{"formula": "monoclinic RuSe2", "sg": "#12", "case": "+1.2% shear strain between [001] and [010]", "xc": "r2SCAN+D3(BJ)", "remark": "without LO-TO splitting", "maximum zone-center phonon frequency (no LO-TO splitting) [1/cm]": 326}
{"formula": "tetragonal Cd3SnSeTe3", "sg": "#123", "xc": "PET-OMAD-S (machine-learned potential)", "remark": "without LO-TO splitting", "maximum zone-center phonon frequency (no LO-TO splitting) [1/cm]": 146}
{"formula": "InGaAsP", "sg": "P-4m2", "case": "+1.5% uniaxial strain along [001]", "xc": "GGA-PBEsol", "remark": "without LO-TO splitting", "maximum zone-center phonon frequency (no LO-TO splitting) [1/cm]": 340}
{"formula": "hexagonal CsLuO2", "sg": "#194", "xc": "PET-OMAD-S (machine-learned potential)", "remark": "without LO-TO splitting", "maximum zone-center phonon frequency (no LO-TO splitting) [1/cm]": 448}
{"formula": "tetragonal Zn5SSe4", "sg": "#82", "xc": "Stillinger-Weber (force field)", "remark": "without LO-TO splitting", "maximum zone-center phonon frequency (no LO-TO splitting) [1/cm]": 426}
{"formula": "TlSbTeO6", "sg": "P312", "xc": "r²SCAN", "remark": "without LO-TO splitting", "maximum zone-center phonon frequency (no LO-TO splitting) [1/cm]": 676}
{"formula": "Zn2CdS2Se", "sg": "Cmc21", "xc": "GGA-PBEsol", "remark": "without LO-TO splitting", "maximum zone-center phonon frequency (no LO-TO splitting) [1/cm]": 324}
{"formula": "InAlP2", "sg": "I-42d", "case": "+3% biaxial strain in the (001) plane, other dimensions held", "xc": "r²SCAN", "remark": "without LO-TO splitting", "maximum zone-center phonon frequency (no LO-TO splitting) [1/cm]": 400}
{"formula": "rhombohedral CdZn4S3Te2", "sg": "#160", "case": "+0.75% biaxial strain in the (11-20) plane", "xc": "PET-OMAD-S (machine-learned potential)", "remark": "without LO-TO splitting", "maximum zone-center phonon frequency (no LO-TO splitting) [1/cm]": 321}
{"formula": "fergusonite LuNbO4", "case": "+0.8% uniaxial strain along [100]", "xc": "GGA-PBEsol", "remark": "without LO-TO splitting", "maximum zone-center phonon frequency (no LO-TO splitting) [1/cm]": 795}
{"formula": "tetragonal LaPt2Zn2", "sg": "#123", "xc": "HSE", "remark": "without LO-TO splitting", "maximum zone-center phonon frequency (no LO-TO splitting) [1/cm]": 224}
{"formula": "rhombohedral Hf2CrMn3", "sg": "#166", "case": "+0.75% uniaxial strain along [1-100]", "xc": "MACE-MPA-0 (machine-learned potential)", "remark": "without LO-TO splitting", "maximum zone-center phonon frequency (no LO-TO splitting) [1/cm]": 339}
{"formula": "Sn3Se4Te2", "sg": "P-3m1", "xc": "rVV10", "remark": "without LO-TO splitting", "maximum zone-center phonon frequency (no LO-TO splitting) [1/cm]": 205}
{"formula": "tetragonal perovskite SrHfO3", "case": "+3% biaxial strain in the (100) plane", "xc": "r²SCAN", "remark": "without LO-TO splitting", "maximum zone-center phonon frequency (no LO-TO splitting) [1/cm]": 787}
{"formula": "tetragonal BaCu2S2", "sg": "#141", "case": "-1% biaxial strain in the (001) plane", "xc": "r²SCAN", "remark": "without LO-TO splitting", "maximum zone-center phonon frequency (no LO-TO splitting) [1/cm]": 392}
{"formula": "V2Co3", "sg": "I4/mmm", "case": "at 8 GPa", "xc": "r²SCAN", "remark": "without LO-TO splitting", "maximum zone-center phonon frequency (no LO-TO splitting) [1/cm]": 315}
{"formula": "orthorhombic Cr2CuRuNi2Ga2", "sg": "#21", "xc": "PET-OMat-S (machine-learned potential)", "remark": "not the ground state; without LO-TO splitting", "maximum zone-center phonon frequency (no LO-TO splitting) [1/cm]": 272}
{"formula": "hexagonal PdIn", "sg": "#194", "case": "on the lattice of AuIn", "xc": "WC", "remark": "without LO-TO splitting", "maximum zone-center phonon frequency (no LO-TO splitting) [1/cm]": 159}
{"formula": "rhombohedral InAl4P4Sb", "sg": "#160", "case": "-3% uniaxial strain along [11-20]", "xc": "PET-OMat-S (machine-learned potential)", "remark": "without LO-TO splitting", "maximum zone-center phonon frequency (no LO-TO splitting) [1/cm]": 443}
{"formula": "orthorhombic CaAg4P2", "sg": "#65", "case": "+0.8% biaxial strain in the (001) plane", "xc": "r²SCAN", "remark": "without LO-TO splitting", "maximum zone-center phonon frequency (no LO-TO splitting) [1/cm]": 390}
{"formula": "hexagonal TaRhPt", "sg": "#194", "xc": "PET-MAD-S 1.6 (machine-learned potential)", "remark": "without LO-TO splitting", "maximum zone-center phonon frequency (no LO-TO splitting) [1/cm]": 204}
{"formula": "rhombohedral InSe", "case": "+3% shear strain between [1-100] and [0001]", "experiment": "unstrained InSe (γ (3R), R3m): highest zone-centre phonon 225 cm⁻¹ (single crystal, A1 nonpolar mode, Raman scattering)", "xc": "PBEsol+D3", "remark": "without LO-TO splitting", "maximum zone-center phonon frequency (no LO-TO splitting) [1/cm]": 234}
{"formula": "trigonal MgO", "sg": "#156", "case": "+3.6% shear strain between [1-100] and [11-20]", "experiment": "unstrained MgO (rocksalt, Fm-3m): highest zone-centre phonon 396 cm⁻¹ (single crystal, 300 K, infrared spectroscopic ellipsometry)", "xc": "GGA-PBEsol", "remark": "without LO-TO splitting", "maximum zone-center phonon frequency (no LO-TO splitting) [1/cm]": 659}
{"formula": "trigonal Na2Ta2SeS3", "sg": "#156", "xc": "GGA-PBEsol", "remark": "without LO-TO splitting", "maximum zone-center phonon frequency (no LO-TO splitting) [1/cm]": 384}